Simulation summary

| compound | space group | system | functional | remark | result | experiment |
|---|---|---|---|---|---|---|
| RuIr | R-3m | - | r2SCAN meta-GGA | - | mean density of states in a window of roughly ±0.4 eV centred on EF 0.905 states/eV per atom | - |
| Na2CdPb | F-43m | (110) surface, 10.6 Å film | r2SCAN meta-GGA | doubtful: it includes the strain energy of another functional's geometry | surface energy per unit area 0.39 J m-2 | - |
| CuSnP2 | No. 122 | - | PET-OMAD-S (machine-learned potential) | - | elastic modulus C44 22.25 GPa | - |
| ordered AlSe0.5S0.5 | No. 160 | nanosheet, 1L | DFT-LDA | - | E_vac − E_VBM 6.06 eV | - |
| Pt2PBr | No. 160 | nanosheet, 1L | DFT (PBE) | doubtful: it includes the strain energy of another functional's geometry | enthalpy of formation -0.22 eV atom⁻¹ | - |
| diamond cubic Si | Fd-3m | - | revPBE | - | G_VRH 62.48 GPa; E_Hill 151.0 GPa; elastic modulus C11 150.9 GPa; elastic modulus C12 54.08 GPa; elastic modulus C44 74.10 GPa; Hill-averaged Poisson ratio 0.209 | shear modulus = 66.6 GPa (isotropic aggregate from single-crystal data), Young's modulus = 160 GPa (300 K, nominal value), C11 = 166 GPa (diamond, ultrasonic wave propagation), C12 = 63.94 GPa (300 K), C44 = 79.59 GPa (diamond cubic, single crystal), Poisson's ratio = 0.223 (isotropic average of measured elastic constants) |
| HfZrNbN3 (010) | No. 44 | 4.5 Å slab | DFT-LDA | doubtful: it includes the strain energy of another functional's geometry | surface energy per unit area 1.90 J m-2 | - |
| ScAlO3 (100) | No. 12 | 6.2 Å slab | MACE-MPA-0 (machine-learned potential) | - | surface energy per unit area 0.47 J m-2 | - |
| PtNiCuZn (110) | No. 25 | 6.5 Å slab | DFT (PBE) | - | surface energy per unit area 1.30 J m-2 | - |
| HfGeO4 | No. 65 | - | DFT-LDA | - | volume 10.7 Å3/atom | HfGeO4 (I41/a): volume = 10.34 Å³/atom (diffraction) |
| paraelectric SbSI | Pnma | - | r²SCAN0 | - | calculated maximum gap around the Fermi energy 3.124 eV; calculated energy gap between occupied and unoccupied states 3.124 eV | optical gap = 1.95 eV (paraelectric, 300 K, optical absorption edge) |
| ordered MoSe1.5Te0.5 | No. 164 | neutral Te vacancy, 36-atom supercell | HSE06@PBE | doubtful | calculated maximum gap around the Fermi energy 0.699 eV | MoSe1.5Te0.5 (alloy, P63/mmc): optical gap = 1.42 eV (1 layer, photoluminescence peak) |
| BiNb2SbS4 | No. 164 | substitutional Br on the S site (site 2 of 2), 1 in every 16 substituted | DFT (PBEsol) | doubtful | mean density of states in a window of roughly ±0.4 eV centred on EF 0.279 states/eV per atom | - |
| rock-salt AgCl | - | substitutional S on the Cl site, 1 in every 16 substituted | DFT (PBE) | - | lattice parameter a 5.624 Å; mean dopant–neighbour distance over the 6 closest atoms 2.548 Å; relative change in volume per atom 0.957 % | - |
| CoNi2 | - | (0001) film, about 12 Å thick ({111} on the underlying cubic axes) | DFT (PBEsol) | - | mean density of states in a window of roughly ±0.2 eV centred on EF 1.295 states/eV per atom; spin polarisation of the electronic states near the Fermi level -75.08 %; maximum local spin moment 1.707 Bohr magnetons | - |
| B1 CdS | - | neutral S self-interstitial, S-rich limit, 32-atom supercell | PET-OMat-S (machine-learned potential) | - | energy of formation 1.49 eV | - |
| rutile GeO2 | P42/mnm | F substituting for O, 1 in 16 | DFT (PBE) | doubtful: it includes the strain energy of another functional's geometry | substitutional energy 0.39 eV | - |
| TiMoSe4 | No. 51 | nanosheet, 4 monolayers | PBE+D3(BJ) | - | mean density of states in a window of roughly ±0.2 eV centred on EF 0.569 states/eV per atom | - |
| ordered MnSe0.75Te0.25 | No. 38 | - | PBE+D3(BJ) | - | mean density of states in a window of roughly ±0.2 eV centred on EF 0.560 states/eV per atom; spin polarisation of the electronic states near the Fermi level 42.64 %; maximum local spin moment 1.560 Bohr magnetons | - |
| GeSb2Se2Te2 | R3m | neutral Te vacancy (next to 6 Sb), 28-atom cell, from the pure elements | MACE-MPA-0 (machine-learned potential) | doubtful: it includes the strain energy of another functional's geometry | energy of formation 1.26 eV | - |
| trirutile-type MgTa2O6 | - | - | PET-OMat-S+D3(BJ) (machine-learned potential) | - | volume 11.5 Å3/atom | volume = 11.38 Å³/atom (diffraction) |
| ZrSiC2 (10-10) | No. 186 | 14.2 Å slab | r2SCAN meta-GGA | - | electron affinity 2.84 eV | - |
| Ni2MnGa (100) | No. 139 | 7.6 Å slab | DFT (PBE) | - | mean NN distance 2.483 Å; height difference between the highest and lowest nuclei in the film 5.917 Å; minimum interatomic distance 2.407 Å | - |
| ordered Sn0.25Si0.75 (11-20) | No. 156 | H-capped slab of thickness 8.0 Å | DFT (PBE) | - | E_vac − E_VBM 4.71 eV | - |